Simulation summary

Q: What does DFT (r2SCAN) give for InGa2P3 (space group I-4m2)?
A: The volume per atom is 22.0 Å³/atom.

Q: What does MACE-MPA-0 (machine-learned potential) give for SrNbSbS6 (space group P312)?
A: The volume per atom is 26.0 Å³/atom.

Task: estimate the DFT (r2SCAN) result for rock-salt BP.
Answer: volume per atom 10.1 Å³/atom
When BP (F-43m) is measured, the volume is 11.68 Å³/atom (diffraction).

Q: What does DFT (PBE) give for LaPd2Ga3 (space group P6/mmm) (-1.2% biaxial strain parallel to (10-10))?
A: The volume per atom is 18.7 Å³/atom.
Measurements on unstrained LaPd2Ga3 (P6/mmm) find a volume of 18.29 Å³/atom (diffraction).

Task: estimate the DFT (PBE) result for LaYO3 (space group P3m1) (ε_[0001] = +1.5%, uniaxial).
Answer: volume per atom 15.4 Å³/atom

Task: estimate the RPBE result for NaSrP (space group P-62m).
Answer: volume per atom 26.7 Å³/atom

Task: estimate the PET-OMat-S (machine-learned potential) result for delafossite LuAgO2 (space group R-3m) (+1% uniaxial strain along [11-20]).
Answer: volume per atom 15.8 Å³/atom

Q: What does optB88-vdW give for CdZn2O3 (space group P63mc)?
A: The volume per atom is 13.5 Å³/atom.

Q: What does SevenNet-l3i5+D3(BJ) (machine-learned potential) give for alpha-NaOH (space group Cmcm) (started as P21/m)?
A: The volume per atom is 10.5 Å³/atom.
As measured, NaOH (P21/m) has a volume of 10.98 Å³/atom (diffraction).

Task: estimate the DFT (LDA) result for Sn2F3I (space group Cmcm) (ε_[100] = +0.5%, uniaxial).
Answer: volume per atom 20.8 Å³/atom
Experimentally, unstrained Sn2F3I (Cmcm) has a volume of 22.97 Å³/atom (diffraction).

Task: estimate the DFT (PBE) result for rock-salt YSb.
Answer: volume per atom 29.7 Å³/atom
Experimentally, it has a volume of 29.28 Å³/atom (diffraction).

Task: estimate the DFT (PBE) result for LaSiGeTaO8 (space group I-4m2) (+1.5% biaxial strain parallel to (100)).
Answer: volume per atom 12.9 Å³/atom